Simulation summary

According to PBE, Nb3Cr3C [Fd-3m] has a maximum local spin moment of 0.000 μ_B.
At the r²SCAN level, ordered In₀.₅Ga₀.₅P₀.₅As₀.₅ [Pmm2] shows a minimum optical phonon frequency ω_min at the Γ point (imaginary modes negative) of 70.01 cm^-1.
At the PBEsol level, C14 ScFe2 [P63/mmc] (-1% biaxial strain in the (10-10) plane) shows a magnetic moment of 0.77 μB per atom. As measured, ScFe2 (P63/mmc) has a net moment of 0.773 μB/atom (at 4 K, from magnetisation isotherms, on a powder).
According to TPSS, NaLaHf2O6 [Fm-3m] has an electron effective mass of 2.00 m0.
According to PET-MAD-S 1.6 (machine-learned potential), Al1 Ga5 P6 [Cm] has a volume of 20.3 Å³ per atom.
According to PBEsol, O6 Pb1 Sr2 Zr1 [Fm3̄m] has an electron effective mass of 0.38 m0.
According to PET-MAD-S 1.6 (machine-learned potential), ordered Sc₀.₈In₀.₂N [R3̄m] has an elastic modulus C44 of 126.4 GPa, a polycrystalline Poisson's ratio ν (Hill average) of 0.206, a polycrystalline longitudinal sound velocity of 8.588 km/s, a polycrystalline shear wave velocity of 5.224 km/s and a θ_D^el of 761.0 K.
At the revPBE+D3(BJ) level, Ge2 N2 O1 [Cmc2₁] shows a directional harmonic mean hole mass ⟨1/m_h*⟩⁻¹ of 1.816 m0.
According to PBE+D3(BJ), S2 Se2 Ta1 W1 [P6̄m2] (applied [112̄0]–[0001] shear of +1.12%) has a density of states within about 0.2 eV of the Fermi energy of 0.450 states/eV per atom, an energy relative to the unstrained structure of 0.134 meV atom⁻¹ and a shear stress of 0.180 GPa.
At the PBE+D3(BJ) level, VOF₃ (vanadium oxytrifluoride) [Pnc2] ((100) biaxial strain, ε = -1.5%) (remark: doubtful) shows an electron effective mass of 5.14 m0.
According to PBEsol, F6 Fe1 Na1 Rb2 [Fm3̄m] has a magnetic moment of 0.50 μB per atom.
According to SevenNet-0 (machine-learned potential), Ge4 Si3 Ti1 [P4̄3m] has a minimum optical phonon frequency ω_min at the Γ point (imaginary modes negative) of 51.44 cm^-1.
At the r²SCAN level, simple cubic bismuth [Pm3̄m] (0.5 GPa) shows a bulk modulus B_0 of 54 GPa. As measured, Bi (I, R-3m) at ambient pressure has a bulk modulus of 31.5 GPa.
At the WC level, Co2 Ni3 Pd1 Ru2 [Pmm2] shows a ΔH_f of 0.20 eV per atom.
According to PBEsol, Li7 Nb1 O6 [R3] ((0001) biaxial strain, ε = -2%) has a calculated minimum direct band gap of 4.121 eV.
According to PBEsol, C1 Ge1 Si1 Sn1 [Pmm2] has a density of states within about 0.2 eV of the Fermi energy of 0.267 states/eV per atom and a mean carrier speed at the Fermi energy of 8.362 10⁵ m/s.
According to PBEsol, Ba1 Ca2 O9 Ti3 [Cmmm] (fixed BaSr₂Ti₃O₉ cell) (remark: doubtful) has a directional harmonic mean hole mass ⟨1/m_h*⟩⁻¹ of 1.140 m0.
At the EAM (force field) level, Fe2Mo [P63/mmc] (+1% uniaxial strain along [11-20]) shows a volume of 13.2 Å³ per atom.
According to LDA, a 2D sheet of S4 V1 W1 (fixed WMoS₄ cell) has a vacuum work function of 6.19 eV.
At the PBE+D3(BJ) level, Cl1 O3 Rb1 [R3m] (+1.6% uniaxial deformation along [11̄00]) shows an average high-frequency dielectric constant of 2.302 and a mean long-wavelength refractive index of 1.517. When unstrained Cl1 O3 Rb1 (R3m) is measured, the refractive index is 1.484 (powder, at 589 nm, along c, grain immersion in white light).
According to PET-MAD-S 1.6 (machine-learned potential), ordered Al₀.₂Sc₀.₈N [I4/m] has a volume of 10.7 Å³ per atom.
At the r²SCAN level, CuSbTe₂ (copper antimony ditelluride) [R3̄m] shows a ΔH_f of -0.01 eV per atom.
At the HSEsol level, Mo1 O8 Ta2 V1 [Cm] ((001) biaxial strain, ε = -0.5%) shows a maximum local spin moment of 1.693 μ_B.
At the PET-OMat-S (machine-learned potential) level, Hf1 N2 V1 [P6̄m2] shows a minimum optical phonon frequency ω_min at the Γ point (imaginary modes negative) of 165.3 cm^-1.